Formula	Space group	Case	observed	Theory	Remark	Result
Ga3AlAs2Sb2	Cm	-	-	SevenNet-0 (machine-learned potential)	-	bulk modulus 49 GPa
CdCoBr4	-	sheet	-	r2SCAN	-	electron affinity 5.27 eV
NbSSe	P6̄m2, no. 187	-0.75% biaxial strain in the (0001) plane	-	PBE+D3(BJ)	-	strain normal to the (0001) plane 0.313 %
gallium phosphide (GaP)	R3̄m, no. 166	-0.5% biaxial strain in the (11-20) plane	-	MACE-MPA-0+D3(BJ) (machine-learned potential)	-	energy relative to the unstrained cell 0.543 meV/atom; mean in-plane stress, positive in tension -0.851 GPa
PdNiGe₂	Pmn2₁, no. 31	-1.2% uniaxial strain along [010]	-	PBEsol	-	volume 14.5 Å³ per atom
MgCd₂ZnSe₄	I4̄, no. 82	+2.4% biaxial strain in the (001) plane, other dimensions held	-	WC	-	hole mass (harmonic mean over directions) 0.243 m_e
TiCoGa₅	P4/mmm, no. 123	at 12 GPa	-	CHGNet 0.3.0 (machine-learned potential)	-	volume 14.0 Å³ per atom
MoSnS4	-	sheet	-	LDA	doubtful: it includes the strain energy of another functional's geometry	formation energy -0.49 eV per atom
tetragonal rutile tin dioxide	-	+3% uniaxial strain along [001]	-	MS2	-	lowest optical phonon at the zone centre (negative if imaginary) 117.5 cm⁻¹
Al4As3P	P-43m	-	-	r2SCAN	-	formation energy -0.66 eV per atom
quartz (silica)	P3₂21, no. 154	+3.6% biaxial strain in the (0001) plane	unstrained SiO2 (P3121): volume 12.56 Å³/atom (diffraction)	PET-OMat-S (machine-learned potential)	-	volume 14.1 Å³ per atom
chromium ditelluride (CrTe₂)	-	2D sheet, +1% uniaxial strain in its plane, at right angles to a shortest lattice vector	-	PBE	-	density of states within about 0.2 eV of the Fermi level 0.550 states/eV per atom; spin polarisation near the Fermi level 64.45 %; largest spin moment on one atom 2.895 μB